r2SCAN+rVV10 with HSE06 band edges predicts that Mg at the In position in orthorhombic InBiS3 (space group #62) (in the growth that favours it most) has a formation energy at the VBM for charge state +1 of 0.62 eV and a formation energy at the VBM for charge state -1 of 1.64 eV. r2SCAN+rVV10 gives monoclinic SnCdSbP(11-1) surface (space group #9) (top layer half a plane of Sb, then Sn, Sb and Sn) an E_vac − E_F of 4.3 eV. r2SCAN+rVV10 with HSE06 band edges gives Ba at the K position in monoclinic C12H16CaK2N12O16 (space group #12) (remark: further charges may be stable) an unpaired-electron count n_unp at a net charge of +1 of 0.00 and an unpaired-electron count n_unp at a net charge of 0 of 1. r2SCAN predicts that the random-alloy phase of Ga0.923B0.077P (space group #216) has an atomic volume of 19 Å³ per atom. HSE06 gives tetragonal zinc tin phosphide(100) surface (space group #115) (top layer half a plane of SnP, then ZnP, from the bulk band edges) an IP of 5.4 eV. Experimentally, ZnSnP2 (I-42d) has an ionisation energy of 5.2 eV. DD-RSH-CAM predicts that a Mo-on-Te antisite defect in monoclinic In2MoO10Te2 (space group #14) (site 4e at 0.39 0.23 0.76) has a (+2/+1) double donor level above the valence band of 2.13 eV, a (+2/+1) double donor level below the conduction band of 2.66 eV, a (+1/0) donor level above the valence band of 2.99 eV, a (+1/0) donor level below the conduction band of 1.80 eV, a (0/−1) acceptor level above the valence band of 3.35 eV and a (0/−1) acceptor level below the conduction band of 1.44 eV. r2SCAN predicts that an interstitial H atom neighboring a Si vacancy defect in α-quartz silica (space group #154) (remark: v_Si–H_i(-1) may not be converged; the host may rearrange around v_Si(-2)) has a binding energy of the complex (Vac_Si^-2 + H_i^+1 -> (Vac_Si-H_i)^-1, isolated defects minus complex) of 4.64 eV. r2SCAN with HSE06 band edges predicts that an interstitial H atom in tetragonal Hf3SiO8 (space group #121) has a (+1/−1) transition level above the valence band of 4.19 eV and a (+1/−1) transition level below the conduction band of 2.13 eV.